In the lab, NaGaO2 (Pna21) shows a volume of 13.12 Å³/atom (diffraction). HISS gives NaGaO2 (sodium gallium oxide) in I-42d, tetragonal an atomic volume of 13 Å3/atom. WC gives MgHg2ZnTe4 in R3m an enthalpy of formation of -0.3 eV atom⁻¹. PBEsol predicts that ordered BaGaTa0.5Nb0.5O5 in P-1, triclinic has an atomic volume of 14 Å3/atom. PBEsol gives ordered Cd0.6Hg0.4Se0.2Te0.8 in R3m, rhombohedral (biaxial ε∥ = -2.4%, (10-10) plane) an atomic volume of 32 Å3/atom. PBEsol predicts that HfSi (hafnium silicide) in Fm-3m, cubic has a theoretical band gap of 0.0 eV. SevenNet-l3i5 (machine-learned potential) gives Ga7P2Bi2Sb3 in R3m, rhombohedral a bulk modulus K of 43 GPa. HSE06 gives ordered BSi1.5Ge0.5P in C2, monoclinic an average nearest-neighbor distance around Si (CN = 2) of 2.014 Å and an average nearest-neighbor distance around Ge (CN = 2) of 2.075 Å. MACE-MPA-0+D3(BJ) (machine-learned potential) predicts that V2W2O11 in R-3m (remark: without LO-TO splitting) has a highest-frequency Γ mode without LO–TO splitting of 979 1/cm.